Simulation summary

crystal	space group	method	remark	result	measured
Ba<sub>9</sub>Cd<sub>4</sub>Sb<sub>8</sub>Te	Pbam	r2SCANh	-	volume per atom 38.1 Å³ per atom	-
InGa3O6	R-3	HSE06	-	theoretical E<sub>g</sub> (direct) 3.99 eV	In0.5Ga1.5O3 (alloy, monoclinic beta-Ga2O3 type (dominant), C2/m): band gap = 4.55 eV (film)
Ca7Pb6La2Ge6Si3O34	Pm	r²SCAN	-	volume per atom 15.1 Å³ per atom	-
NdTa<sub>7</sub>O<sub>19</sub>	P1	HSE06	4f levels left out	theoretical band-gap energy 3.91 eV	-